formula; symmetry; functional; calculated smallest direct gap [eV]; lab value
AgNaIn2Te4; #121; MN15; 1.884; -
In3GaP4; #38; GW (G₀W₀@PBE); 1.150; In0.75Ga0.25P (P63mc): band gap = 1.6 eV (nanostructure, 10 K, photoluminescence assigned to band-to-band emission)